First-principles data

Ti3Ag5 (Amm2) | HSE06 | V/N 17.4 Å3/atom
orthorhombic CsKPdCl4 (No. 47), biaxially strained by +1.5% in the (001) plane | r²SCAN | εs 4.8
rhombohedral CrSiTe3 (No. 148) | HSE06+D3(BJ) | formation energy from the elements -0.42 eV per atom
SnPbSi2O8 (P2/m) | HSE06 | theoretical energy gap 2.53 eV
tetragonal Ru2NiAl3 (No. 123) | OFR2 | V/N 12.7 Å3/atom
cubic CsCdCl3, biaxially strained by +4.5% in the (001) plane | r²SCAN | volumetric mass density 3.776 g/cm³ | ⟨dNN⟩ 2.874 Å | minimum first-shell distance around Cl 2.559 Å | longest center-to-vertex distance in the Cl coordination polyhedron 2.748 Å | strain component in the direction normal to (001) -2.674 % [experimental value: unstrained CsCdCl3 (P63/mmc): density = 3.96 g/cm³ (single crystal, measured density)]
rhombohedral Mg2Cd3S5 (No. 160) | DD-r²SCANH | theoretical min. direct gap 3.420 eV
rhombohedral GaAlO3 (No. 160), at 2 GPa | r²SCAN+D3(BJ) | frequency of the lowest Γ-point optical mode (negative values denote imaginary frequencies) 149.9 1/cm | Tr(κL)/3 at 300 K 6.789 W/(m·K) | phonon thermal conductivity perpendicular to the c-axis at 300 K 6.447 W/(m·K) | κL,c(300 K) 7.472 W/(m·K) | Tr(κL)/3 at 300 K with zero isotopic mass variance 6.810 W/(m·K)
tetragonal W3Rh2Pt (No. 123) | HSE06 | formation energy from the elements -0.22 eV per atom
monoclinic ZrTi3Se8 (No. 8) | PBEsol | Hill-averaged shear modulus GH 30.20 GPa | VRH Young's modulus 79.27 GPa | maximum zone-centre vibrational frequency of the computational cell 279.7 1/cm | Poisson's ratio (Hill) 0.313 | longitudinal wave speed cL in a polycrystal 4.349 km s⁻¹ | transverse acoustic velocity vT in polycrystalline form 2.271 km s⁻¹
Sn5Se3Te2 (Immm), on the lattice of Pb5Se3Te2 | PBEsol (remark: without LO-TO splitting) | top zone-centre optical mode 131 1/cm
rhombohedral Mg2LaNbO6 (No. 146) | LDA | formation energy from the elements -3.30 eV per atom
orthorhombic ZrO2 (No. 62) | r²SCAN | frequency of the lowest Γ-point optical mode (negative values denote imaginary frequencies) 60.65 1/cm | Tr(κL)/3 at 300 K 12.53 W/(m·K) | Tr(κL)/3 at 300 K with zero isotopic mass variance 12.68 W/(m·K) [experimental value: ZrO2 (phase not stated): thermal conductivity = 2.09 W/(m K) (ceramic, 293 K, 3-10% porosity)]
Li2ReBr6 (R-3) | PBEsol (remark: not the ground state) | total magnetic moment per atom 0.33 Bohr magnetons per atom
monoclinic Pb2SSe (No. 12) | PBEsol | theoretical energy gap 0.19 eV [experimental value: PbS0.5Se0.5 (alloy, Fm-3m): band gap = 0.33 eV (300 K)]
monoclinic Rb5K3S4 (No. 6) | optB88-vdW | theoretical min. direct gap 2.051 eV
rhombohedral ZrNbAlGa3 (No. 160) | SCAN+rVV10 | formation energy from the elements -0.48 eV per atom
rhombohedral Pb2Bi2STe4 (No. 160) | r²SCAN+rVV10 | V/N 33.6 Å3/atom
tetragonal TaFePtPd (No. 119), biaxially strained by +2% in the (001) plane | HSE06 | density of electronic states g(E) within roughly 0.2 eV on either side of the Fermi level 0.418 states/eV per atom | spin polarization near the Fermi level -19.03 % | max. atomic spin moment ms 2.964 μ_B | E_strained − E_unstrained 9.996 meV atom⁻¹ | average in-plane stress (tensile positive) 4.979 GPa
tetragonal Rb2MnCl5Br (No. 107) | r²SCAN0 | max. atomic spin moment ms 3.407 μ_B
tetragonal LiZnSbO4 (No. 82) | PBEsol (remark: without LO-TO splitting) | top zone-centre optical mode 718 1/cm
AgZnInTe3 (P1) | r²SCAN | cell length a 4.478 Å | length of lattice vector b 6.406 Å | cell length c 7.778 Å | volumetric mass density 5.772 g/cm³ | ⟨dNN⟩ 2.688 Å | average bond length from Te to its 4 closest atoms 2.756 Å
tetragonal Ba4Zr3O10 (No. 139) | r²SCAN (remark: doubtful) | hole effective mass (harmonic mean over directions) 1.490 mₑ
stannite-type Cu2ZnSiSe4 | PBEsol | volumetric mass density 5.350 g/cm³ | ⟨dNN⟩ 2.351 Å | cell length a 5.504 Å | cell length c 10.99 Å | mean distance between the silicon site and the 4 closest atoms 2.319 Å [experimental value: Cu2ZnSiSe4 (wurtz-stannite, Pmn21): density = 5.242 g/cm³ (300 K, X-ray)]